First-principles data

PET-OMat-S (machine-learned potential) gives Cu2ZnGeS2Se2 [Fmm2, #42] (remark: without LO-TO splitting) a highest phonon wavenumber at q = 0 (without LO–TO splitting) of 314 cm⁻¹.
DFT-HSE06 predicts that VCo3Ga4 [P4/mmm] (remark: without LO-TO splitting) has a highest phonon wavenumber at q = 0 (without LO–TO splitting) of 286 cm⁻¹.
DFT-PBEsol predicts that CdHg3ZnS5 [R3m] (remark: without LO-TO splitting) has a highest phonon wavenumber at q = 0 (without LO–TO splitting) of 318 cm⁻¹.
DFT-r2SCAN gives NiAuAg2 [R3m] (remark: without LO-TO splitting) a highest phonon wavenumber at q = 0 (without LO–TO splitting) of 218 cm⁻¹.
BEEF-vdW gives Sn2Se [P6_3/mmc, #194] (remark: without LO-TO splitting) a highest phonon wavenumber at q = 0 (without LO–TO splitting) of 129 cm⁻¹.
PET-OMAD-S+D3(BJ) (machine-learned potential) gives Li2GaAlSe4 [I-42m, #121] (remark: without LO-TO splitting) a highest phonon wavenumber at q = 0 (without LO–TO splitting) of 414 cm⁻¹.
DFT-PBEsol predicts that CrP [Cmcm] (remark: without LO-TO splitting) has a highest phonon wavenumber at q = 0 (without LO–TO splitting) of 512 cm⁻¹.
DFT-HSE06 gives SrMg2Bi2 [I4/mmm, #139] (biaxial ε∥ = -1%, (001) plane) (remark: without LO-TO splitting) a highest phonon wavenumber at q = 0 (without LO–TO splitting) of 255 cm⁻¹.
DFT-r2SCAN predicts that Si3Ge2Sn [I-4m2, #119] (remark: without LO-TO splitting) has a highest phonon wavenumber at q = 0 (without LO–TO splitting) of 461 cm⁻¹.
r2SCAN+rVV10 predicts that AlSiTe3 [C2/m, #12] (+1.5% equibiaxial strain in (001), other strain components zero) (remark: without LO-TO splitting) has a highest phonon wavenumber at q = 0 (without LO–TO splitting) of 500 cm⁻¹.
DFT-PBEsol predicts that Sc2HfIr2 [P-3m1, #164] (+2.25% uniaxial deformation along [11-20]) (remark: without LO-TO splitting) has a highest phonon wavenumber at q = 0 (without LO–TO splitting) of 257 cm⁻¹.
MACE-MPA-0 (machine-learned potential) predicts that VFe2 [Immm, #71] (remark: without LO-TO splitting) has a highest phonon wavenumber at q = 0 (without LO–TO splitting) of 220 cm⁻¹.
SOGGA11 gives ordered Hg0.75Zn0.25Te [Amm2, #38] (at a pressure of 4 GPa) (remark: without LO-TO splitting) a highest phonon wavenumber at q = 0 (without LO–TO splitting) of 198 cm⁻¹.
SG4 gives ordered BaS0.5Te0.5 [P4/mmm, #123] (remark: without LO-TO splitting) a highest phonon wavenumber at q = 0 (without LO–TO splitting) of 135 cm⁻¹.
DFT-PBEsol gives Mg4La [I4/m, #87] (remark: without LO-TO splitting) a highest phonon wavenumber at q = 0 (without LO–TO splitting) of 297 cm⁻¹.
DFT-PBEsol gives Pt2B [Pnnm, #58] (remark: without LO-TO splitting) a highest phonon wavenumber at q = 0 (without LO–TO splitting) of 604 cm⁻¹.
DFT-PBEsol predicts that Na2CaGeCl6 [R3] (-2.25% biaxial strain in the (0001) plane, other dimensions held) (remark: without LO-TO splitting) has a highest phonon wavenumber at q = 0 (without LO–TO splitting) of 251 cm⁻¹.
DFT-PBEsol gives Lu2OSeF2 [R-3m, #166] (constrained to the La2OSeF2 lattice) (remark: without LO-TO splitting) a highest phonon wavenumber at q = 0 (without LO–TO splitting) of 510 cm⁻¹.
DFT-HSE06 gives HfPtZn2 [Fm-3m, #225] (remark: without LO-TO splitting) a highest phonon wavenumber at q = 0 (without LO–TO splitting) of 211 cm⁻¹.
As measured, CdS (F-43m) has a highest zone-centre phonon of 246 cm⁻¹ (film, 4.1 nm, 100 K, in situ resonant Raman). DFT-PBEsol predicts that wurtzite cadmium sulfide [P6_3mc, #186] (-2% uniaxial deformation along [0001]) (remark: without LO-TO splitting) has a highest phonon wavenumber at q = 0 (without LO–TO splitting) of 298 cm⁻¹.
MACE-MPA-0 (machine-learned potential) gives CrCu3 [Fm-3m, #225] (remark: not the ground state; without LO-TO splitting) a highest phonon wavenumber at q = 0 (without LO–TO splitting) of 234 cm⁻¹.
PET-MAD-S 1.6 (machine-learned potential) gives NbPt3 [P4/mmm, #123] (remark: without LO-TO splitting) a highest phonon wavenumber at q = 0 (without LO–TO splitting) of 236 cm⁻¹.
DFT-PBEsol gives magnesium zirconate (MgZrO3) [Imma, #74] (remark: without LO-TO splitting) a highest phonon wavenumber at q = 0 (without LO–TO splitting) of 779 cm⁻¹.
SevenNet-0 (machine-learned potential) predicts that Re2CoSn3 [Cmmm, #65] (constrained to the Mn2CoSn3 lattice) (remark: without LO-TO splitting) has a highest phonon wavenumber at q = 0 (without LO–TO splitting) of 247 cm⁻¹.
PET-MAD-S 1.6 (machine-learned potential) predicts that SrTe [P63/mmc] (remark: without LO-TO splitting) has a highest phonon wavenumber at q = 0 (without LO–TO splitting) of 167 cm⁻¹.
DFT-PBEsol gives PbZn4Se3Te2 [R3m, #160] (remark: without LO-TO splitting) a highest phonon wavenumber at q = 0 (without LO–TO splitting) of 220 cm⁻¹.
DFT-PBEsol predicts that SrAu2GaSn [Imm2, #44] (remark: without LO-TO splitting) has a highest phonon wavenumber at q = 0 (without LO–TO splitting) of 215 cm⁻¹.
PET-OMat-S (machine-learned potential) predicts that BeAg2TiS4 [I-42m, #121] (-2% uniaxial deformation along [100]) (remark: without LO-TO splitting) has a highest phonon wavenumber at q = 0 (without LO–TO splitting) of 471 cm⁻¹.
r2SCAN+D3(BJ) gives CdSbSe3 [R-3, #148] (remark: without LO-TO splitting) a highest phonon wavenumber at q = 0 (without LO–TO splitting) of 256 cm⁻¹.
DFT-PBEsol predicts that Ag4SnBi [P4/mmm, #123] (remark: without LO-TO splitting) has a highest phonon wavenumber at q = 0 (without LO–TO splitting) of 142 cm⁻¹.
vdW-DF-cx gives Sc2HfInC [P4/mmm] (remark: without LO-TO splitting) a highest phonon wavenumber at q = 0 (without LO–TO splitting) of 553 cm⁻¹.
PET-MAD-S 1.6 (machine-learned potential) gives Hf2ZnGa5 [Cmmm, #65] (remark: without LO-TO splitting) a highest phonon wavenumber at q = 0 (without LO–TO splitting) of 228 cm⁻¹.